Calculated properties

| compound | symmetry | functional | mean atomic volume [Å³ per atom] | experiment |
|---|---|---|---|---|
| Ti5B2Se | I4/mcm | DFT-r2SCAN | 13 | - |
| C8H14Cl4CuN4S2 | P-1 | r2SCAN+rVV10 | 12 | - |
| TiCo2Sn2 | Pmmn | DFT-r2SCAN | 16 | - |
| C8H22I6N2Pb | P21/c | r2SCAN+rVV10 | 14 | volume 14.68 Å³/atom (173 K, diffraction) |
| ZrFeCoAl | F-43m | DFT-r2SCAN | 14 | - |
| Rh3Pt4 | Immm | DFT-r2SCAN | 15 | - |
| Ca6PtAg | Amm2 | DFT-r2SCAN | 32 | - |
| Cs5HBr4 | I4/mmm | r2SCAN+rVV10 | 45 | - |
| MgTiNi2Sb2 | I-42d | DFT-r2SCAN | 18 | - |
| SrIrPdGaSn | P4/nmm | DFT-r2SCAN | 21 | - |
| Ba6SnTe3I2 | C2/m | r2SCAN+rVV10 | 44 | - |
| PtGaSi | F-43m | DFT-r2SCAN | 17 | - |